Task: estimate the DFT-HSE06 result for fergusonite yttrium tantalate [No. 15] (P = 1.5 GPa).
Answer: mean atomic volume 12.1 A^3/atom
Measurements on YTaO4 (P2/c) at ambient pressure find a volume of 12.25 Å³/atom (diffraction).

Q: What does DFT-PBEsol give for MoAu3 [No. 166] (in the unit cell of MoPd3)?
A: The computed band gap is 0.00 eV.

Task: estimate the DFT (LDA) result for Rb2PdH6 [No. 225] (+1.6% [110] uniaxial strain).
Answer: mean atomic volume 15.7 A^3/atom

Q: What does DFT-PBEsol give for Sr3Sc2O7 [No. 139] (in the unit cell of Ba3Sc2O7)?
A: The electronic DOS in a window of about ±0.4 eV centered on the Fermi energy is 0.956 states/eV per atom.

Q: What does SevenNet-0 (machine-learned potential) give for CaCuTeF [No. 129] ((001) in-plane biaxial strain of +0.75%) (remark: without LO-TO splitting)?
A: The maximum zone-center phonon frequency (no LO-TO splitting) is 256 cm-1.

Q: What does WC give for BaSrH3Br [No. 12]?
A: The computed band gap is 1.80 eV.

Q: What does DFT-r2SCAN give for Co3Ag2Al [C2/m]?
A: The electronic DOS in a window of about ±0.2 eV centered on the Fermi energy is 0.505 states/eV per atom, the spin polarisation near the Fermi level is -45.94 % and the highest spin magnetic moment among all atomic sites is 1.953 μ_B.

Task: estimate the DFT-r2SCAN result for LaZrNbO6 [No. 149].
Answer: ε_s 30.0